Calculated properties

Q: What does PBEsol+D3(BJ) give for Li3Cl2Br (I4/mmm)?
A: The shear modulus (Hill average) is 25.60 GPa, the Young's modulus (Hill average) is 62.33 GPa, the elastic constant C11 is 70.85 GPa, the elastic constant C12 is 20.02 GPa, the elastic constant C13 is 19.12 GPa and the elastic constant C33 is 72.83 GPa.

Task: estimate the MACE-MPA-0 (machine-learned potential) result for monoclinic Ir6Ru (C2/m).
Answer: shear modulus (Hill average) 237.5 GPa, Young's modulus (Hill average) 601.9 GPa, Poisson's ratio (Hill average) 0.267, longitudinal speed of sound in a polycrystal 5.995 km/s, transverse speed of sound in a polycrystal 3.380 km/s and elastic Debye temperature 461.1 K

Task: estimate the MACE-MPA-0 (machine-learned potential) result for trigonal Al6As5Sb (P3m1).
Answer: shear modulus (Hill average) 32.14 GPa, Young's modulus (Hill average) 84.57 GPa, elastic constant C11 126.4 GPa, elastic constant C12 53.96 GPa, elastic constant C13 47.81 GPa and elastic constant C33 135.5 GPa

Q: What does EAM (force field) give for orthorhombic AlCo2Cu2 (Imm2) (remark: doubtful: it relaxed to a cell whose proportions differ from the given one's by over 8%)?
A: The shear modulus (Hill average) is 34.70 GPa, the Young's modulus (Hill average) is 92.54 GPa, the Poisson's ratio (Hill average) is 0.334, the longitudinal speed of sound in a polycrystal is 4.383 km/s, the transverse speed of sound in a polycrystal is 2.190 km/s and the elastic Debye temperature is 315.3 K.

Q: What does MACE-MPA-0 (machine-learned potential) give for VW2Si6 (C2/m)?
A: The shear modulus (Hill average) is 169.6 GPa, the Young's modulus (Hill average) is 417.4 GPa, the Poisson's ratio (Hill average) is 0.231, the longitudinal speed of sound in a polycrystal is 7.714 km/s, the transverse speed of sound in a polycrystal is 4.564 km/s and the elastic Debye temperature is 635.1 K.

Q: What does PET-MAD-S 1.6 (machine-learned potential) give for monoclinic GeSi7Sn4 (Cm)?
A: The shear modulus (Hill average) is 36.05 GPa, the Young's modulus (Hill average) is 91.18 GPa, the highest zone-centre vibration of the computed cell is 460.9 cm⁻¹, the energy of mixing from SnSi2 and SnGe2 in the Cm structure is 2.311 meV/atom, the Poisson's ratio (Hill average) is 0.265 and the Vickers hardness (empirical estimate) is 5.444 GPa.

Task: estimate the PET-OMat-S (machine-learned potential) result for tetragonal MgO2Zn (P4/mmm).
Answer: shear modulus (Hill average) 86.46 GPa, Young's modulus (Hill average) 218.2 GPa, energy of mixing from MgO and ZnO in the Fm-3m structure -7.044 meV/atom, Poisson's ratio (Hill average) 0.262, longitudinal speed of sound in a polycrystal 7.264 km/s and transverse speed of sound in a polycrystal 4.125 km/s

Q: What does MACE-MPA-0 (machine-learned potential) give for trigonal Al2PSb (P3m1)?
A: The shear modulus (Hill average) is 31.27 GPa, the Young's modulus (Hill average) is 81.80 GPa, the elastic constant C11 is 108.3 GPa, the elastic constant C12 is 50.95 GPa, the elastic constant C13 is 47.60 GPa and the elastic constant C33 is 131.6 GPa.

Task: estimate the LDA result for cubic Cd3Te4Zn (P-43m).
Answer: shear modulus (Hill average) 17.35 GPa, Young's modulus (Hill average) 46.48 GPa, energy of mixing from CdTe and ZnTe in the F-43m structure 6.687 meV/atom, Poisson's ratio (Hill average) 0.340, longitudinal speed of sound in a polycrystal 3.435 km/s and transverse speed of sound in a polycrystal 1.693 km/s

Q: What does SevenNet-0 (machine-learned potential) give for YTaO4 (P21)?
A: The shear modulus (Hill average) is 73.23 GPa, the Young's modulus (Hill average) is 190.4 GPa, the Poisson's ratio (Hill average) is 0.300, the longitudinal speed of sound in a polycrystal is 5.827 km/s, the transverse speed of sound in a polycrystal is 3.116 km/s and the elastic Debye temperature is 449.5 K.
When YTaO4 (P2/c) is measured, the Young's modulus is 182 GPa (film, nanoindentation).

Task: estimate the PET-OMat-S (machine-learned potential) result for monoclinic Al2As4In3Sb (Cm).
Answer: shear modulus (Hill average) 28.09 GPa, Young's modulus (Hill average) 71.32 GPa, Poisson's ratio (Hill average) 0.270, Vickers hardness (empirical estimate) 4.241 GPa, longitudinal speed of sound in a polycrystal 4.304 km/s and transverse speed of sound in a polycrystal 2.417 km/s

Q: What does PET-MAD-S 1.6 (machine-learned potential) give for tetragonal Hf2N5Ti2Zr (I4/mmm)?
A: The shear modulus (Hill average) is 136.2 GPa, the Young's modulus (Hill average) is 340.7 GPa, the elastic constant C11 is 408.9 GPa, the elastic constant C12 is 194.8 GPa, the elastic constant C13 is 95.81 GPa and the elastic constant C33 is 465.9 GPa.